First-principles data

Compound	Space group	Case	Method	Remark	Result	expt.
Zr$_{2}$HfCo$_{6}$Si$_{6}$	C2/m, #12	+2% biaxial strain in the (100) plane	DFT (PBE)	-	calculated energy gap 0.00 eV	-
AlFeLa$_{2}$O$_{6}$	P4/mmm, #123	at 5 GPa	DFT (PBE)	-	unit cell dimension a 3.787 Å; unit cell dimension c 7.645 Å; ρ 6.915 g cm⁻³; average distance from each atom to its closest neighbor 2.046 Å; min. Al–1NN distance 1.879 Å; largest Al–ligand distance in the first coordination shell 1.894 Å	-
SnSSe	-	sheet	DFT (r2SCAN)	doubtful	E$_{vac}$ − E$_{VBM}$ 6.69 eV	-
NbZrN$_{2}$	P3m1, #156	-	DFT-LDA	-	density of states at the Fermi level 0.809 states/eV per atom; mean carrier speed at the Fermi energy 2.703 10⁵ m/s	-
Na2Ag3Cl5	C2/m	-	DFT (PBEsol)	-	unit cell dimension a 12.90 Å; cell length b 3.925 Å; unit cell dimension c 9.408 Å; ρ 4.359 g cm⁻³; average distance from each atom to its closest neighbor 2.730 Å; β angle of the conventional unit cell 119.0 °	-
HfSnS4	Cmmm	+1.5% uniaxial strain along [100]	DFT (PBEsol)	-	density of states within about 0.2 eV of the Fermi energy 0.073 states/eV per atom; energy relative to the unstrained structure 2.486 meV/atom; uniaxial stress (+ tensile, − compressive) 2.454 GPa	-
TiFeBiPbO$_{6}$	Imm2, #44	-1% biaxial strain in the (100) plane	DFT (r2SCAN)	-	directionally averaged hole effective mass (harmonic mean) 0.529 m_0; maximum local spin moment 4.021 Bohr magnetons; energy relative to the unstrained structure 1.980 meV/atom; mean in-plane stress (negative in compression) -2.003 GPa	-
W$_{3}$NbSe$_{8}$	Pmm2, #25	-3% uniaxial strain along [100]	GFN1-xTB (tight binding)	-	mean atomic volume 18.1 A^3/atom	-
diruthenium phosphide	Fm$\bar{3}$m, #225	-	DFT (PBEsol)	-	elastic constant C$_{44}$ 34.29 GPa; polycrystalline Poisson's ratio ν (Hill average) 0.392; longitudinal sound velocity v$_{l}$ (polycrystalline) 6.161 km s⁻¹; polycrystalline shear wave velocity 2.599 km s⁻¹; Debye temperature Θ$_{D}$ from the average sound velocity 364.9 K	-
Ga$_{2}$GeSiO$_{7}$	Cm, #8	-	DFT (PBEsol)	-	ΔH$_{f}$ -2.07 eV atom⁻¹	-
SnHfS$_{2}$Se$_{2}$	-	sheet, +0.8% biaxial strain in its plane	SevenNet-l3i5 (machine-learned potential)	-	energy relative to the unstrained structure 1.106 meV/atom; mean normal membrane stress (tension positive) 0.531 N/m	-
Sn$_{8}$CuSb	C222, #21	-	MACE-MPA-0 (machine-learned potential)	-	lowest ω$_{opt}$(Γ) (< 0 if imaginary) 15.07 cm⁻¹	-
Zn4S2TeSe	P-4m2	-	PET-OMat-S (machine-learned potential)	without LO-TO splitting	highest-frequency Γ mode without LO–TO splitting 295 cm⁻¹	-
stannite-type HgCu$_{2}$GeS$_{4}$	-	+1% biaxial strain in the (001) plane	DFT (r2SCAN)	-	mean atomic volume 20.0 A^3/atom	unstrained HgCu2GeS4 (I-42m): volume = 19.84 Å³/atom (diffraction)
SnSi$_{2}$O$_{6}$	C2, #5	-3% uniaxial strain along [100]	DFT (PBE)	-	calculated energy gap 3.45 eV	-
PbGe7	Pmm2	-	DFT-LDA	-	Debye temperature Θ$_{D}$ from the average sound velocity 300.8 K	-
Ir$_{4}$Eu$_{2}$BaSi$_{16}$	I4/mmm, #139	-	PBE+U	-	unit cell dimension a 6.183 Å; unit cell dimension c 22.17 Å	-
beta-HGaO$_{2}$	-	-	DFT (PBE)	-	calculated energy gap 2.98 eV	HGaO2 (α, Pnma): optical gap = 5.27 eV (direct allowed transition, sol-gel dip-coated film on quartz, UV-VIS absorption)
sodium orthoplumbate	P$\bar{1}$, #2	-	PET-OMAD-S (machine-learned potential)	-	mean atomic volume 15.7 A^3/atom	-
VMoO5	-	sheet, +2% uniaxial strain in its plane, at right angles to a shortest lattice vector	DFT (r2SCAN)	-	E$_{vac}$ − E$_{VBM}$ 6.10 eV	-
Ni$_{5}$Fe$_{3}$Mn$_{2}$	P2/m, #10	-	DFT (PBE)	-	unit cell dimension a 6.240 Å; cell length b 2.598 Å; unit cell dimension c 7.436 Å; ρ 8.093 g cm⁻³; average distance from each atom to its closest neighbor 2.506 Å; β angle of the conventional unit cell 103.7 °	-
MoWO$_{6}$	P4mm, #99	at 3 GPa	DFT (PBEsol)	-	unit cell dimension a 5.284 Å; unit cell dimension c 3.919 Å; ρ 5.704 g cm⁻³; average distance from each atom to its closest neighbor 1.813 Å; largest O–ligand distance in the first coordination shell 1.893 Å; relative volume change -1.884 %	-
CdMgS$_{2}$	P3m1, #156	-	DFT (r2SCAN)	-	mean atomic volume 24.0 A^3/atom	-
AlSc$_{2}$YN$_{4}$	P2/m, #10	-1.5% uniaxial strain along [010]	DFT (PBEsol)	-	energy relative to the unstrained structure 2.856 meV/atom; uniaxial stress (+ tensile, − compressive) -5.295 GPa	-
WLa$_{2}$S$_{6}$	R$\bar{3}$, #148	at 1.5 GPa	DFT (PBE)	-	relative volume change -2.653 %	-
BiCuSe$_{2}$	R$\bar{3}$m, #166	-	HSEsol	-	calculated min. direct gap 0.966 eV	-
BiZr$_{3}$	P6$_{3}$/mmc, #194	-	DFT (r2SCAN)	-	mean atomic volume 23.0 A^3/atom	-
NiSi2	Fm-3m	-2.4% uniaxial strain along [001]	PET-OMAD-S (machine-learned potential)	-	mean atomic volume 13.0 A^3/atom	unstrained NiSi2 (Fm-3m): volume = 13.17 Å³/atom (diffraction)
AgAsS2	R-3	-	DFT (PBEsol)	-	mean atomic volume 20.5 A^3/atom	volume = 21.44 Å³/atom (diffraction)
CdInAlO4	R3m	-	revPBE+D3	-	directionally averaged hole effective mass (harmonic mean) 2.921 m_0	-
WNbSi$_{4}$	C2/m, #12	+0.75% uniaxial strain along [010]	DFT (PBE)	-	density of states within about 0.2 eV of the Fermi energy 0.259 states/eV per atom; energy relative to the unstrained structure 0.557 meV/atom; uniaxial stress (+ tensile, − compressive) 1.802 GPa	-
wurtzite MgTe	P63mc	-4.5% biaxial strain in the (0001) plane, other dimensions held	DFT-LDA	-	energy relative to the unstrained structure 40.15 meV/atom; mean in-plane stress (negative in compression) -4.733 GPa	-